compound  symmetry  case  method  remark  calculated bandgap [eV]  experimental value
BaIrSiO6  No. 149  +4.5% shear strain between [0001] and [11-20]  PBEsol  -  0.00  -
alpha-NiS  P63/mmc  -0.75% biaxial strain in the (0001) plane  LDA  -  0.00  unstrained NiS (hexagonal NiAs-type, low-temperature phase, P63/mmc): band gap = 0.15 eV (single crystal, optical reflectivity)
LaAu2Li2  No. 139  +1.6% biaxial strain in the (001) plane  HISS+SOC  -  0.00  -
PbSrSc4O8  P-31m  -  HSE06  -  4.43  -
BaRuN3  No. 63  -  sX-LDA  -  0.00  -
Ag2CuAsSe4  No. 5  -  HSE06  -  0.24  -
Rh3Ni3Ru2Al8  No. 123  +0.5% biaxial strain in the (001) plane  HISS  -  0.00  -
hexagonal ZnTe  No. 186  -1.5% biaxial strain in the (11-20) plane  TASK  -  2.51  ZnTe (P63mc): band gap = 2.3 eV (nanostructure, micro-photoluminescence of single nanowires at room temperature)
Bi4Ge3O12  No. 139  +1.5% uniaxial strain along [110]  r2SCAN+D3(BJ)  doubtful: two programs disagree under rev-vdW-DF2  1.61  unstrained Bi4Ge3O12 (eulytite, I-43d): band gap = 4.1 eV (298 K, approximate)
Ge6SSe4Te  Cm  at 3 GPa  HSE06  -  0.42  -
CuC2N3  No. 62  -  HSE06  -  4.14  -
Hf8NiPd  P4/mmm  -  r2SCAN  -  0.00  -